First-principles data

CsTl2V3F12 (R-3m, No. 166) by r2SCAN+U shifted to the HSE06 gap => zero-frequency electronic refractive index 1.60, high-frequency dielectric constant ε∞ 2.55, index of refraction at 589 nm 1.62, static electronic birefringence 0.045, double refraction for 589 nm light 0.044, Abbe number 41
Co6OF11 (Cm) by r2SCAN+U shifted to the HSE06 gap => zero-frequency electronic refractive index 1.68, high-frequency dielectric constant ε∞ 2.81, index of refraction at 589 nm 1.74, static electronic birefringence 0.243, double refraction for 589 nm light 0.355, Abbe number 9.2
Na5Nd4Ge4O16F (I-4, No. 82) by r2SCAN shifted to the HSE06 gap => zero-frequency electronic refractive index 1.76, high-frequency dielectric constant ε∞ 3.09, index of refraction at 589 nm 1.78, static electronic birefringence 0.006, double refraction for 589 nm light 0.006, Abbe number 48
SmTbO2Se (P3m1, No. 156) by r2SCAN shifted to the HSE06 gap => zero-frequency electronic refractive index 2.25, high-frequency dielectric constant ε∞ 5.07, index of refraction at 589 nm 2.33, static electronic birefringence 0.036, double refraction for 589 nm light 0.037, Abbe number 23
TlAsF4 (C2) by r2SCAN shifted to the HSE06 gap => zero-frequency electronic refractive index 1.66, high-frequency dielectric constant ε∞ 2.77, index of refraction at 589 nm 1.69, static electronic birefringence 0.083, double refraction for 589 nm light 0.090, Abbe number 36
Dy3Cu3Sb4 (I-43d, No. 220) by r2SCAN shifted to the HSE06 gap (remark: 4f levels left out) => zero-frequency electronic refractive index 4.60, high-frequency dielectric constant ε∞ 21.2, index of refraction at 589 nm 5.08, direct absorption onset at α = 1 μm⁻¹ 0.82 eV, calculated blueshift of the absorption onset from the bandgap 0.22 eV, direct absorption onset at α = 10 μm⁻¹ 1.42 eV
CsBe2InF8 (C2/m, No. 12) by r2SCAN shifted to the HSE06 gap => zero-frequency electronic refractive index 1.39, high-frequency dielectric constant ε∞ 1.92, index of refraction at 589 nm 1.39, static electronic birefringence 0.008, double refraction for 589 nm light 0.008, Abbe number 99
MgZnSi2O6 (C2/c, No. 15) by r2SCAN shifted to the HSE06 gap => zero-frequency electronic refractive index 1.65, high-frequency dielectric constant ε∞ 2.73, index of refraction at 589 nm 1.66, static electronic birefringence 0.035, double refraction for 589 nm light 0.037, Abbe number 73
BaCaCo2Fe2O7 (P1, No. 1) by r2SCAN+U shifted to the HSE06 gap => zero-frequency electronic refractive index 2.00, high-frequency dielectric constant ε∞ 4.00, index of refraction at 589 nm 2.08, static electronic birefringence 0.028, double refraction for 589 nm light 0.040, direct absorption onset at α = 1 μm⁻¹ 2.97 eV
Ca(SH)Cl (C2/m, No. 12) by r2SCAN+rVV10 shifted to the HSE06 gap => zero-frequency electronic refractive index 1.74, high-frequency dielectric constant ε∞ 3.02, index of refraction at 589 nm 1.77, static electronic birefringence 0.010, double refraction for 589 nm light 0.014, Abbe number 34
TlInPaCl6 (P-31c, No. 163) by r2SCAN+rVV10 shifted to the HSE06 gap => zero-frequency electronic refractive index 1.78, high-frequency dielectric constant ε∞ 3.17, index of refraction at 589 nm 1.81, static electronic birefringence 0.063, double refraction for 589 nm light 0.068, Abbe number 34
Ag2SnGeS4 (Pmn21, No. 31) by r2SCAN shifted to the HSE06 gap => zero-frequency electronic refractive index 2.75, high-frequency dielectric constant ε∞ 7.58, index of refraction at 589 nm 3.20, static electronic birefringence 0.516, double refraction for 589 nm light 1.060, direct absorption onset at α = 1 μm⁻¹ 2.43 eV
Tl2ThSnS4 (P2/m, No. 10) by r2SCAN+rVV10 shifted to the HSE06 gap => zero-frequency electronic refractive index 2.96, high-frequency dielectric constant ε∞ 8.76, index of refraction at 589 nm 3.47, static electronic birefringence 0.111, double refraction for 589 nm light 0.147, direct absorption onset at α = 1 μm⁻¹ 1.86 eV
Cs2CaMgBi2 (P-4m2, No. 115) by r2SCAN shifted to the HSE06 gap + spin-orbit coupling => zero-frequency electronic refractive index 2.86, high-frequency dielectric constant ε∞ 8.18, index of refraction at 589 nm 3.58, static electronic birefringence 0.102, double refraction for 589 nm light 0.066, direct absorption onset at α = 1 μm⁻¹ 1.07 eV
K3Sr2PuO6 (C2/m) by r2SCAN shifted to the HSE06 gap => zero-frequency electronic refractive index 1.79, high-frequency dielectric constant ε∞ 3.22, index of refraction at 589 nm 1.83, static electronic birefringence 0.050, double refraction for 589 nm light 0.054, Abbe number 35
Zn(H2SO4)2(HSO4)2 (P21/c, No. 14) by r2SCAN+rVV10 shifted to the HSE06 gap => zero-frequency electronic refractive index 1.58, high-frequency dielectric constant ε∞ 2.48, index of refraction at 589 nm 1.59, static electronic birefringence 0.057, double refraction for 589 nm light 0.058, Abbe number 87
CsMgCl3·6H2O (C2/c, No. 15) by r2SCAN shifted to the HSE06 gap => zero-frequency electronic refractive index 1.51, high-frequency dielectric constant ε∞ 2.27, index of refraction at 589 nm 1.52, static electronic birefringence 0.023, double refraction for 589 nm light 0.024, Abbe number 56
Fe9Ti7O24 (P1) by r2SCAN+U shifted to the HSE06 gap => zero-frequency electronic refractive index 2.37, high-frequency dielectric constant ε∞ 5.62, index of refraction at 589 nm 2.28, static electronic birefringence 0.171, double refraction for 589 nm light 0.243, direct absorption onset at α = 1 μm⁻¹ 1.65 eV
MoS2 (P63/mmc, No. 194) by r2SCAN+rVV10 shifted to the HSE06 gap => zero-frequency electronic refractive index 3.28, high-frequency dielectric constant ε∞ 10.8, index of refraction at 589 nm 4.15, static electronic birefringence 0.834, double refraction for 589 nm light 1.793, direct absorption onset at α = 1 μm⁻¹ 2.17 eV [lab value: refractive index = 4.7 (hexagonal, at 589 nm, single value for anisotropic crystal), electronic permittivity = 15.2 (single crystal, in the basal plane, oscillator fit to polarized infrared reflectance), size of the birefringence = 1.34 (layered, uniaxial, at 1550 nm, optically negative, spectroscopic ellipsometry)]
LiTb2FeO6 (R-3) by r2SCAN+U shifted to the HSE06 gap => zero-frequency electronic refractive index 2.50, high-frequency dielectric constant ε∞ 6.23, index of refraction at 589 nm 2.76, static electronic birefringence 0.019, double refraction for 589 nm light 0.028, direct absorption onset at α = 1 μm⁻¹ 2.73 eV
CaPrO(BO3) (Pnma, No. 62) by r2SCAN shifted to the HSE06 gap => zero-frequency electronic refractive index 1.76, high-frequency dielectric constant ε∞ 3.10, index of refraction at 589 nm 1.78, static electronic birefringence 0.022, double refraction for 589 nm light 0.024, Abbe number 51
C5H5NOS (Pna21, No. 33) by r2SCAN+rVV10 shifted to the HSE06 gap => zero-frequency electronic refractive index 1.84, high-frequency dielectric constant ε∞ 3.38, index of refraction at 589 nm 1.90, static electronic birefringence 0.318, double refraction for 589 nm light 0.368, Abbe number 18
ZrTiNi2Sn2 (Pm, No. 6) by r2SCAN shifted to the HSE06 gap => zero-frequency electronic refractive index 4.60, high-frequency dielectric constant ε∞ 21.2, index of refraction at 589 nm 4.63, static electronic birefringence 0.011, double refraction for 589 nm light 0.201, direct absorption onset at α = 1 μm⁻¹ 1.18 eV
Sr5Sn2Te2 (Cmce, No. 64) by r2SCAN+rVV10 shifted to the HSE06 gap => zero-frequency electronic refractive index 3.10, high-frequency dielectric constant ε∞ 9.61, index of refraction at 589 nm 5.27, static electronic birefringence 0.188, double refraction for 589 nm light 2.439, direct absorption onset at α = 1 μm⁻¹ 1.34 eV